DFT results

Task: estimate the HSE06 hybrid DFT result for SnGa₂Te [I4̄2d, No. 122].
Answer: theoretical band gap 0.61 eV

Task: estimate the SevenNet-0 (machine-learned potential) result for Pu2ZnPd3 [R-3m] (remark: doubtful: it relaxed to a cell whose proportions differ from the given one's by over 8%).
Answer: compression modulus 97 GPa

Q: What does GGA-PBEsol give for NiSr₂Ge₂(0 1 0) surface [C2/m, No. 12] (8.6 Å thick film)?
A: The E_vac − E_F is 3.18 eV.

Task: estimate the GGA-PBEsol result for Zr2S [P-3m1].
Answer: compression modulus 128 GPa

Task: estimate the r²SCAN+SOC result for the (100) surface of CaRuRhC2 [I-4m2] (3.7 Å film) (remark: doubtful).
Answer: E_vac − E_F 4.70 eV

Task: estimate the GGA-PBEsol result for CuAgScY(1 1 0) surface [F4̄3m, No. 216] (7.2 Å thick film).
Answer: DOS near E_F (about ±0.2 eV) 1.040 states/eV per atom

Task: estimate the HSE06 hybrid DFT result for MgRuIrGe [F-43m].
Answer: DOS near E_F (about ±0.2 eV) 0.206 states/eV per atom and average Fermi velocity 11.40 10⁵ m/s

Task: estimate the mBEEF result for a sheet of Ta2Se.
Answer: DOS near E_F (about ±0.4 eV) 0.592 states/eV per atom

Task: estimate the r2SCAN meta-GGA result for Ga₃Cu₂Sc [P6/mmm, No. 191].
Answer: theoretical band gap 0.00 eV

Task: estimate the r²SCAN+SOC result for a Hf_Y center (14-fold site) in Pt₃RuY₄ [P4/mmm, No. 123] (sublattice concentration 1/16).
Answer: DOS near E_F (about ±0.4 eV) 0.436 states/eV per atom

Task: estimate the r2SCAN meta-GGA result for a Pd_Al center in 2H-AlN (sublattice concentration 1/36).
Answer: substitution energy 7.40 eV

Task: estimate the r²SCAN+SOC result for WV₄(101̄1) surface [R3̄m, No. 166] (10.6 Å thick film).
Answer: γ_surf 3.00 J/m²

Q: What does HSE06 hybrid DFT give for a v_Co⁰ center in Cu₂Pt₃Co [Pmm2, No. 25] (relative to the pure elements, supercell of 36 atoms) (remark: doubtful: it includes the strain energy of another functional's geometry)?
A: The formation enthalpy is 1.63 eV.

Q: What does PET-OMat-S (machine-learned potential) give for Sc3RuCo2Sn3 [P-62m]?
A: The G_Hill is 56.02 GPa, the polycrystalline Young's modulus (Hill) is 144.4 GPa, the elastic constant C11 is 196.9 GPa, the elastic constant C12 is 95.31 GPa, the elastic constant C13 is 81.63 GPa and the elastic constant C33 is 136.2 GPa.

Task: estimate the rSCAN result for a neutral Se-on-Ge antisite (site 5 of 5) in SnGe5Se3Te3 [Cm] (36-atom cell, from the pure elements) (remark: doubtful: it includes the strain energy of another functional's geometry).
Answer: formation enthalpy 0.94 eV

Task: estimate the HSE06 hybrid DFT result for GaIn₆Mg₅(0 0 1) surface [Immm, No. 71] (6.7 Å thick film).
Answer: DOS near E_F (about ±0.2 eV) 0.540 states/eV per atom

Task: estimate the HSE06+D3(BJ) result for a Ga_Re center (next to 4 S and 2 Se) in ReMoS₃Se [Pmm2, No. 25] (sublattice concentration 1/4).
Answer: DOS near E_F (about ±0.4 eV) 0.254 states/eV per atom

Task: estimate the HSE06 hybrid DFT result for a Ta_Ti center in ZnCrTi₂ [P4/mmm, No. 123] (sublattice concentration 1/16).
Answer: substitution energy 0.06 eV

Q: What does HSEsol give for a Ga_P⁰ center (next to 3 B) in GaB₃N₂P₂ [Cm, No. 8] (supercell of 32 atoms)?
A: The DOS near E_F (about ±0.4 eV) is 0.037 states/eV per atom.

Task: estimate the HSE06 hybrid DFT result for Co2AuSn4 [R-3m].
Answer: DOS near E_F (about ±0.4 eV) 0.387 states/eV per atom

Task: estimate the HSE06 hybrid DFT result for a Li_Al center in AlCo₂Ta [Fm3̄m, No. 225] (sublattice concentration 1/8).
Answer: substitution energy 2.92 eV

Task: estimate the r²SCAN+D3(BJ)-ATM result for Rh₂KP₂(1 0 0) surface [I4/mmm, No. 139] (3.9 Å thick film).
Answer: γ_surf 1.27 J/m²

Q: What does evGW@r²SCAN give for a W_Ga center in chalcopyrite GaAgS₂ [I4̄2d, No. 122] (sublattice concentration 1/10)?
A: The theoretical largest energy gap near the Fermi level is 1.507 eV and the theoretical HOMO-LUMO gap is 0.369 eV.
In experiments on undoped GaAgS2 (I-42d), the band gap is 2.73 eV.

Task: estimate the r2SCAN meta-GGA result for Zn₄Ag(1 1 0) surface [I4/m, No. 87] (4.3 Å thick film).
Answer: average nearest-neighbor distance 2.579 angstrom, film thickness measured between the outermost atomic centers 2.815 angstrom and separation of the closest pair of atoms 2.540 angstrom

Q: What does GGA-PBEsol give for a v_Y⁰ center in Ga₆RhY₂ [P3̄, No. 147] (relative to the pure elements, supercell of 27 atoms)?
A: The formation enthalpy is 2.98 eV.

Q: What does r²SCAN+SOC give for a N_C center (next to 3 Si and 1 Ti) in Ti₂NbSiC₄ [P3m1, No. 156] (sublattice concentration 1/16) (remark: doubtful: it includes the strain energy of another functional's geometry)?
A: The substitution energy is -1.19 eV.

Q: What does MGGAC give for a v_Ti⁰ center (site 1 of 2) in ordered Sr₀.₅Ca₀.₅TiN₂ [P4mm, No. 99] (supercell of 32 atoms) (remark: doubtful)?
A: The M_tot per cell is 3.958 μB.

Task: estimate the r2SCAN meta-GGA result for a Pd_Ir center in AlCuIrMg [F4̄3m, No. 216] (sublattice concentration 1/8).
Answer: substitution energy -0.01 eV

Task: estimate the DFT-LDA result for the (001) surface of YSc2N3 [P4/nmm] (13.8 Å film) (remark: doubtful: it includes the strain energy of another functional's geometry).
Answer: γ_surf 1.04 J/m²

Q: What does TM give for a two-dimensional crystal of In₂SSe₂ [C2/m, No. 12] (2L)?
A: The conduction band minimum below the vacuum level is 4.56 eV.

Q: What does HISS give for ordered NbW₀.₅Mo₁.₅(0 1 0) surface [Cmmm, No. 65] (20.2 Å thick film)?
A: The theoretical band gap is 0.00 eV.

Q: What does DFT-LDA give for SnZnAgNaS₄ [I4̄, No. 82]?
A: The volume is 22.3 Å³/atom.